HSE03 gives Ni4TiSi3 (space group Cmm2) a DOS within ~0.4 eV of EF of 0.316 states/eV per atom. HSE06+D3 gives a two-dimensional structure of RhTeBr (space group C2/m) (2-layer stack) an ionisation energy of 5.93 eV. HSE06@PBE predicts that the (100) surface of Mg2SSe (space group Pmmn) (9.4 Å film) has a theoretical band gap of 2.08 eV. EAM (force field) gives a (110)-oriented surface of Co-Pt-Cu compound CoPt2Cu (space group P4/mmm) (7.6-Å-thick slab) a surface energy of 2.51 J/m². DFT (r2SCAN) predicts that a lanthanum-for-niobium substitution (La_{Nb}) in KNbO3 (potassium metaniobate) (space group Pm) (1 out of 6) has a M_tot per cell of 2 μB and a maximum site-projected spin moment of 0.766 μB. r2SCAN+rVV10 gives YScAlInN4 (space group P2/m) (remark: doubtful) a CBM effective mass of 0.50 m_e. MS-PBEl predicts that a (10-11)-oriented surface of Pt-Ag compound PtAg (space group R-3m) (7.2-Å-thick slab) (remark: doubtful: it includes the strain energy of another functional's geometry) has a surface energy of 1.38 J/m². DFT (r2SCAN) predicts that Mg3CdGe2 (magnesium cadmium germanide) (space group Pn-3m) has an enthalpy of mixing ΔH_mix from the Fm-3m end members Mg2Ge and Cd2Ge of -3.027 meV/atom. r2SCAN+D3(BJ)-ATM gives a vanadium-for-titanium substitution (site 1 of 2) in Ti2AlC (titanium aluminum carbide) (space group R3m) (1 out of 14) an energy of substitution of 0.43 eV. MACE-MPA-0+D3(BJ) (machine-learned potential) predicts that Y4AlGa3O12 (yttrium aluminum gallium oxide) (space group P-1) has an average volume per atom of 11.0 A^3/atom. DFT (PBEsol) predicts that the Fe-Ga compound Fe3Ga2 (space group R-3m) has an elastic stiffness constant C13 of 89.78 GPa, an elastic stiffness constant C33 of 287.7 GPa, an elastic stiffness constant C44 of 53.99 GPa, a maximum site-projected spin moment of 2.258 μB, a Hill-averaged Poisson ratio of 0.337 and a longitudinal wave velocity of the polycrystalline aggregate of 5.376 km/s. vdW-DF2 gives a two-dimensional structure of NiC4N2H8O4 (space group C2/m) (1-layer) a net magnetic moment μ of 0.11 μ_B/atom. vdW-DF2 gives I substituting for Te in Cu2CdSnSe2Te2 (space group Fmm2) (1 in 8) (remark: doubtful: the average over energy may be far from the value at the Fermi level itself, and can even change the other way) a DOS within ~0.4 eV of EF of 0.198 states/eV per atom. DFT-LDA predicts that an iodine substitutional (I_{Te}) in Te (tellurium) (space group Pm-3m) (1 out of 64) (remark: doubtful: it includes the strain energy of another functional's geometry) has an energy of substitution of -0.32 eV. SevenNet-l3i5 (machine-learned potential) gives Be substituting for Co in C15 NbCo2 (space group Fd-3m) (1 in 16) an energy of substitution of -0.46 eV. hybrid DFT (HSE06) gives a (010)-oriented surface of ScGaN2 (scandium gallium nitride) (space group Cm) (5.1-Å-thick slab) a theoretical minimum direct energy gap of 2.550 eV. hybrid DFT (HSE06) predicts that a (11-20)-oriented surface of SrCuO6I (space group P312) (10.3-Å-thick slab) has a theoretical band gap of 2.33 eV. MN15 gives a barium-for-strontium substitution (Ba_{Sr}) in Ruddlesden-Popper distrontium titanate (1 out of 10) a theoretical widest gap in the density of states around EF of 5.299 eV and a theoretical energy gap between occupied and unoccupied states of 5.299 eV. Experiment gives undoped Sr2TiO4 (I4/mmm) a band gap of 3.5 eV (powder, UV-Vis against BaSO4). DFT (PBEsol) predicts that a neutral vacancy on the silicon sublattice (V_{Si}) (site 3 of 8) in SnSi2 (tin silicide) (space group Pm) (24-atom cell, Sn-rich growth conditions) has an E_form of 1.70 eV. hybrid DFT (HSE06) predicts that a (001) surface slab of ScGe (scandium monogermanide) (thickness ≈ 10 Å) has a theoretical band gap of 0.00 eV. optB88-vdW predicts that Pt6Ir4AlCo (space group Amm2) (remark: not the ground state) has a net magnetic moment μ of 0.21 μ_B/atom. r2SCAN+D3(BJ) gives a (110)-oriented surface of Sr-Ga-Al compound SrGa2Al (space group Pnma) (9.1-Å-thick slab) an E_vac − EF of 3.52 eV. PET-OMat-S (machine-learned potential) gives the (100) surface of HfCoSi2 (space group Cmcm) (9.3 Å film) a surface energy of 1.74 J/m². r2SCAN+D3(BJ) gives Ir substituting for Ga in wurtzite GaP (space group P63mc) (1 in 18) an energy of substitution of 2.08 eV. DD-RSH-CAM gives a tellurium-for-astatine substitution (Te_{At}) in CaHOAt (space group C2/m) (1 out of 8) (remark: doubtful) a M_tot per cell of 0.000 μB and a maximum site-projected spin moment of 0.000 μB. DFT-LDA gives substitutional Br on the As site in B8 AlAs (site fraction 1/24) a DOS within ~0.4 eV of EF of 0.198 states/eV per atom. rev-vdW-DF2 gives a neutral vacancy on the gold sublattice (V_{Au}) (site 2 of 2) in AuI (aurous iodide) (space group C2/m) (supercell size: 32 atoms) a theoretical widest gap in the density of states around EF of 1.197 eV and a theoretical energy gap between occupied and unoccupied states of 0.000 eV. DFT (PBEsol) predicts that a (110)-oriented surface of La3AuS6 (lanthanum gold sulfide) (space group P-1) (3.6-Å-thick slab) has an ionisation energy of 5.27 eV. DFT (r2SCAN) gives a neutral germanium antisite on the silicon site (Ge_{Si}) (next to 5 Si and 5 W) in W3GeSi5 (space group Fmm2) (27-atom cell, μi = μi(pure element)) an E_form of 0.75 eV. DFT (PBEsol) gives a (010)-oriented surface of Co-Pd compound Co4Pd3 (space group Immm) (8.8-Å-thick slab) an average distance from each atom to its closest neighbor of 2.458 angstrom, a geometric slab thickness excluding atomic radii of 7.421 angstrom and a minimum interatomic distance of 2.321 angstrom. HSEsol gives a (10-10)-oriented surface of Y-Mn-Ga compound Y2MnGa3 (space group P63/mmc) (4.8-Å-thick slab) (remark: doubtful: it includes the strain energy of another functional's geometry) a surface energy of 1.21 J/m². PBEsol+SOC gives the (100) surface of U2Ir2Sn (space group P4/mbm) (11.4 Å film) (remark: doubtful) a net magnetic moment μ of 0.41 μ_B/atom.